Computed values

PtPd3Si4 (platinum palladium silicide) (Pm) | DFT (r2SCAN) | cell parameter a: 5.580 Å | b: 3.511 Å | c-axis lattice parameter: 6.075 Å | density ρ: 8.742 g/cm^3 | ⟨d_NN⟩: 2.431 Å | β (conventional cell): 90.05 degrees
rhombohedral antimony(III) iodide, at 2 GPa | PBE+D3(BJ) | cell parameter a: 7.160 Å | c-axis lattice parameter: 19.59 Å | density ρ: 5.755 g/cm^3 | ⟨d_NN⟩: 2.992 Å | d_min(I–first shell): 2.992 Å | longest I bond length in the first coordination shell: 3.010 Å; vs measured: SbI3 (DO5, R-3) at ambient pressure: a = 7.5, c = 20.93 Å; SbI3 (hexagonal, R-3) at ambient pressure: density 4.85 g/cm³ (297 K)
Mg3Mn4O7 (magnesium manganese oxide) (Immm), -2.4% biaxial strain in the (100) plane | DFT (PBEsol) | cell parameter a: 3.104 Å | b: 4.158 Å | c-axis lattice parameter: 20.97 Å | density ρ: 4.965 g/cm^3 | ⟨d_NN⟩: 2.080 Å | d_min(Mg–first shell): 2.079 Å
RuIn3 (P42/mnm), +2.4% biaxial strain in the (001) plane | DFT (r2SCAN) | cell parameter a: 7.198 Å | c-axis lattice parameter: 7.108 Å | density ρ: 8.035 g/cm^3 | ⟨d_NN⟩: 2.699 Å | d_min(Ru–first shell): 2.693 Å | longest Ru bond length in the first coordination shell: 3.185 Å; vs measured: unstrained RuIn3 (P42/mnm): a = 7.003, c = 7.247 Å (diffraction)
intermetallic Li4CoTl (Fmmm) | DFT (PBE) | cell parameter a: 4.536 Å | b: 8.691 Å | c-axis lattice parameter: 20.73 Å
PbSnSi4Ge6 (Pm), -4.5% biaxial strain in the (010) plane | DFT (r2SCAN) | cell parameter a: 5.519 Å | b: 4.192 Å | c-axis lattice parameter: 11.64 Å | density ρ: 5.389 g/cm^3 | ⟨d_NN⟩: 2.366 Å | d_min(Ge–first shell): 2.334 Å
GdTiGe (I4/mmm), -3% biaxial strain in the (001) plane | DFT (PBEsol) | cell parameter a: 3.882 Å | c-axis lattice parameter: 15.81 Å | density ρ: 7.742 g/cm^3 | ⟨d_NN⟩: 2.767 Å | d_min(Gd–first shell): 2.901 Å | longest Gd bond length in the first coordination shell: 3.566 Å; vs measured: unstrained GdTiGe (I4/mmm): a = 4.067, c = 15.475 Å (diffraction)
TaNbO5 (tantalum niobium oxide) (I4mm) | DFT (PBE) | cell parameter a: 5.273 Å | c-axis lattice parameter: 9.624 Å | density ρ: 4.392 g/cm^3 | ⟨d_NN⟩: 1.915 Å
Lu3Ni8Al (P63/mmc) | DFT (PBE) | cell parameter a: 4.984 Å | c-axis lattice parameter: 15.84 Å
Ba2RuTaO6 (barium ruthenium tantalum oxide) (P4/mmm), +1.2% biaxial strain in the (001) plane | DFT (PBEsol) | cell parameter a: 4.103 Å | c-axis lattice parameter: 7.998 Å | density ρ: 8.047 g/cm^3 | ⟨d_NN⟩: 2.163 Å | d_min(O–first shell): 1.952 Å | longest O bond length in the first coordination shell: 2.052 Å
intermetallic Ni3AgAl4 (Cmmm), +1.5% biaxial strain in the (001) plane | DFT (PBEsol) | cell parameter a: 6.152 Å | b: 12.01 Å | c-axis lattice parameter: 2.796 Å | density ρ: 6.298 g/cm^3 | ⟨d_NN⟩: 2.544 Å | d_min(Ni–first shell): 2.514 Å
intermetallic WAg (Pm-3m), at 8 GPa | DFT (PBE) | cell parameter a: 3.175 Å | density ρ: 15.13 g/cm^3 | ⟨d_NN⟩: 2.750 Å | d_min(W–first shell): 2.750 Å | longest W bond length in the first coordination shell: 2.750 Å | relative change in volume ΔV/V_0: -3.560 %
ordered Mg0.2Zn0.8O (I-4), +2% biaxial strain in the (001) plane | DFT (PBEsol) | cell parameter a: 7.352 Å | c-axis lattice parameter: 4.414 Å | density ρ: 5.092 g/cm^3 | ⟨d_NN⟩: 1.976 Å | d_min(Zn–first shell): 1.978 Å | longest Zn bond length in the first coordination shell: 1.985 Å
intermetallic Co2Ni2CuPd (P3m1), -2% uniaxial strain along [0001] | DFT (PBE) | cell parameter a: 2.590 Å | c-axis lattice parameter: 24.47 Å | density ρ: 9.464 g/cm^3 | ⟨d_NN⟩: 2.469 Å | d_min(Cu–first shell): 2.517 Å | longest Cu bond length in the first coordination shell: 2.590 Å
famatinite Ga0.75Al0.25As | DFT (PBEsol) | cell parameter a: 5.689 Å | c-axis lattice parameter: 11.38 Å | density ρ: 4.832 g/cm^3 | ⟨d_NN⟩: 2.461 Å | d_min(As–first shell): 2.459 Å | longest As bond length in the first coordination shell: 2.465 Å
Nd3Co4Ga4 (I-43m) | DFT (PBE) | cell parameter a: 7.405 Å
SrK4Se2F2 (P4/mmm), +1.2% uniaxial strain along [001] | PBE+D3(BJ) | cell parameter a: 4.703 Å | c-axis lattice parameter: 14.80 Å | density ρ: 2.232 g/cm^3 | ⟨d_NN⟩: 2.766 Å | d_min(K–first shell): 2.517 Å | longest K bond length in the first coordination shell: 2.517 Å
epsilon-FeSi-type nickel monosilicide, -4.5% uniaxial strain along [111] | DFT (PBE) | cell parameter a: 4.504 Å | density ρ: 6.325 g/cm^3 | ⟨d_NN⟩: 2.362 Å | d_min(Si–first shell): 2.311 Å | longest Si bond length in the first coordination shell: 2.454 Å | average strain perpendicular to the loading direction: 1.706 %; vs measured: unstrained NiSi (B31 (MnP type), Pnma): density 5.86 g/cm³
Ga4As3Bi (Pmm2), +0.75% biaxial strain in the (001) plane | DFT (r2SCAN) | cell parameter a: 4.151 Å | b: 8.322 Å | c-axis lattice parameter: 5.799 Å | density ρ: 5.907 g/cm^3 | ⟨d_NN⟩: 2.500 Å | d_min(As–first shell): 2.451 Å
TiWN (titanium tungsten nitride) (P3m1), +3% uniaxial strain along [0001] | DFT (PBE) | cell parameter a: 2.979 Å | c-axis lattice parameter: 4.848 Å | density ρ: 10.95 g/cm^3 | ⟨d_NN⟩: 2.105 Å | d_min(Ti–first shell): 2.086 Å | longest Ti bond length in the first coordination shell: 2.086 Å
beta-divanadium hydride (C2/m) | DFT (PBE) | cell parameter a: 4.443 Å | b: 2.956 Å | c-axis lattice parameter: 4.464 Å | density ρ: 5.875 g/cm^3 | ⟨d_NN⟩: 1.799 Å | β (conventional cell): 97.23 degrees; vs measured: a = 4.457, b = 3.002, c = 4.476 Å (powder, 300 K, on the paper's own axes)
Ge4STeSe2 (Pm), -0.5% biaxial strain in the (001) plane | rVV10 | cell parameter a: 4.551 Å | b: 3.951 Å | c-axis lattice parameter: 11.34 Å | density ρ: 4.953 g/cm^3 | ⟨d_NN⟩: 2.587 Å | d_min(Te–first shell): 2.776 Å
Mo2Nb2CN3 (P2/m), +1% uniaxial strain along [010] | DFT (PBE) | cell parameter a: 5.112 Å | b: 2.989 Å | c-axis lattice parameter: 5.497 Å | density ρ: 8.535 g/cm^3 | ⟨d_NN⟩: 2.183 Å | d_min(C–first shell): 2.174 Å
ordered Hf0.5Ti0.5O2 (P2/c) | DFT (r2SCAN) | cell parameter a: 4.879 Å | b: 5.157 Å | c-axis lattice parameter: 5.007 Å | density ρ: 7.710 g/cm^3 | ⟨d_NN⟩: 1.924 Å | β (conventional cell): 96.91 degrees; vs measured: Hf0.5Ti0.5O2 (Pbcn): density 7.21 g/cm³
1T-HfSe2 (P-3m1), at 1 GPa | PBE+D3(BJ) | cell parameter a: 3.695 Å | c-axis lattice parameter: 5.973 Å | density ρ: 7.908 g/cm^3 | ⟨d_NN⟩: 2.662 Å | d_min(Se–first shell): 2.662 Å | longest Se bond length in the first coordination shell: 2.662 Å; vs measured: HfSe2 (P-3m1) at ambient pressure: a = 3.75, c = 6.16 Å (X-ray diffraction), density 7.46 g/cm³
ScMn2AlC (scandium manganese aluminum carbide) (P4/mmm), spins ferromagnetic | DFT (PBEsol) | cell parameter a: 3.831 Å | c-axis lattice parameter: 4.307 Å | density ρ: 5.093 g/cm^3 | ⟨d_NN⟩: 2.122 Å
Mo2SSe3 (P-3m1) | r2SCAN+D3(BJ) | cell parameter a: 3.268 Å | c-axis lattice parameter: 25.68 Å | density ρ: 6.446 g/cm^3 | ⟨d_NN⟩: 2.486 Å | d_min(Mo–first shell): 2.416 Å | longest Mo bond length in the first coordination shell: 2.526 Å
GeSi8C (Imm2) | DFT (PBE) | cell parameter a: 3.727 Å | b: 3.728 Å | c-axis lattice parameter: 26.49 Å | density ρ: 2.791 g/cm^3 | ⟨d_NN⟩: 2.265 Å
intermetallic HgTi3 (Pm-3m) | DFT (LDA) | cell parameter a: 4.037 Å | density ρ: 8.688 g/cm^3 | ⟨d_NN⟩: 2.854 Å; vs measured: a = 4.165 Å (diffraction)
Eu3Rh4Si16 (europium rhodium silicide) (I4/mmm) | PBE+U | cell parameter a: 6.138 Å | c-axis lattice parameter: 22.03 Å
Ti2NbMoN4 (titanium niobium molybdenum nitride) (P3m1) | DFT (PBE) | cell parameter a: 2.898 Å | c-axis lattice parameter: 11.18 Å | density ρ: 6.954 g/cm^3 | ⟨d_NN⟩: 2.152 Å | d_min(Mo–first shell): 2.150 Å | longest Mo bond length in the first coordination shell: 2.160 Å
ordered Sn0.25Si0.25Ge0.5 (P3m1), -1% biaxial strain in the (0001) plane | DFT (PBE) | cell parameter a: 4.117 Å | c-axis lattice parameter: 6.921 Å | density ρ: 4.774 g/cm^3 | ⟨d_NN⟩: 2.520 Å | d_min(Si–first shell): 2.494 Å | longest Si bond length in the first coordination shell: 2.629 Å